When tetragonal LuHfPt₂Pb (space group P4₂/mnm, #136) is calculated with r²SCAN, the formation energy is -1.00 eV per atom.
We ran r2SCAN+U on trigonal RbKFe₄O₈ (space group P312, #149) and found that its formation energy is -1.51 eV per atom.
When SrLu2MgO5 (space group Cmcm) is calculated with r²SCAN, the formation energy is -3.42 eV per atom.
When monoclinic Zn₃Ta₂O₈ (space group C2/c, #15) is calculated with r2SCANh, the formation energy is -2.45 eV per atom.
We ran r2SCAN+rVV10 on NaAgHgCl5 (space group Cc) and found that its formation energy is -1.02 eV per atom.
We ran r²SCAN on YPd2Ge2 (space group I4/mmm) and found that its formation energy is -0.84 eV per atom.
When tetragonal CaWO₄ (space group I4₁/a, #88) is calculated with r²SCAN, the formation energy is -2.88 eV per atom. As measured, it has a formation enthalpy of -392.5 kcal/mol (298 K).
When LiGaSiO4 (space group R3) is calculated with r²SCAN, the formation energy is -2.60 eV per atom.
When orthorhombic Tl₂PoSe₄ (space group Pmc2₁, #26) is calculated with r2SCAN+rVV10, the formation energy is -0.24 eV per atom.
When Sr2PbO4 (space group Pbam) is calculated with r²SCAN, the formation energy is -2.27 eV per atom. Experiment gives it a formation enthalpy of -1565 kJ/mol (powder, 298.15 K, isoperibol solution calorimetry in 6M HCl).
When orthorhombic PbVOF₅ (space group Ima2, #46) is calculated with GGA-PBE, the formation energy is -2.56 eV per atom.
We ran r2SCAN+rVV10 on Cs2CeAt6 (space group I4/m) and found that its formation energy is -1.35 eV per atom.
We ran r2SCAN+U+rVV10 on orthorhombic Be₂MnI₆ (space group Ibam, #72) and found that its formation energy is -0.68 eV per atom.
We ran r2SCAN+rVV10 on tetragonal SrAg₂As₂ (space group I4/mmm, #139) and found that its formation energy is -0.53 eV per atom.
We ran r2SCAN+U on CrVMo2O6 (space group R3) and found that its formation energy is -2.18 eV per atom.
When triclinic P₂Br₇Cl₁₁ (space group P1, #1) is calculated with r2SCAN+D4, the formation energy is -0.48 eV per atom.
When monoclinic AlAsTe₃ (space group P2₁/m, #11) is calculated with vdW-DF3-opt2, the formation energy is -0.18 eV per atom.
When rhombohedral Li₇Fe₆O₁₃ (space group R3̄, #148) is calculated with r2SCAN+U, the formation energy is -1.88 eV per atom.
When hexagonal La₃Mg₄Ag₂ (space group P6̄, #174) is calculated with GGA-PBE, the formation energy is -0.19 eV per atom.
We ran r²SCAN on orthorhombic Y₄Pt₃Zn (space group Imm2, #44) and found that its formation energy is -1.09 eV per atom.
When tetragonal Th(CN₂)₂ (space group P4/mcc, #124) is calculated with r²SCAN, the formation energy is -0.61 eV per atom.
When monoclinic Pb₇Te₂Cl₁₀ (space group Pm, #6) is calculated with GGA-PBE, the formation energy is -0.98 eV per atom.
We ran r²SCAN on tetragonal FeBeB (space group P4/nmm, #129) and found that its formation energy is -0.16 eV per atom.
We ran r²SCAN on orthorhombic ScIrIn (space group Pnma, #62) (spin-paired calculation) and found that its formation energy is -0.73 eV per atom.
We ran r²SCAN on hexagonal GdYPb (space group P6₃/mmc, #194) and found that its formation energy is -0.62 eV per atom.
We ran r2SCAN+rVV10 on rhombohedral Bi₂FeTe₄ (space group R3̄m, #166) and found that its formation energy is -0.14 eV per atom.
When NdAgAs2 (space group P4/nmm) is calculated with r²SCAN, the formation energy is -0.89 eV per atom.
We ran GGA-PBE on hexagonal Cs₃K₄AsTe₂ (space group P6₃/mmc, #194) and found that its formation energy is -0.70 eV per atom.
We ran r2SCAN+rVV10 on Cu2HgC4N4 (space group Pmmm) and found that its formation energy is 0.18 eV per atom.
When monoclinic Ni₂Si (space group C2/m, #12) is calculated with r²SCAN, the formation energy is -0.50 eV per atom. When Ni2Si (Pnma) is measured, the formation enthalpy is -141 kJ/mol (thermochemical value of Oelsen and Samson-Himmelstjerna).
When rhombohedral W₂Re₂C₃ (space group R3̄m, #166) is calculated with r²SCAN, the formation energy is -0.06 eV per atom.
We ran r²SCAN on monoclinic AgIr(SO₄)₂ (space group C2/m, #12) and found that its formation energy is -1.08 eV per atom.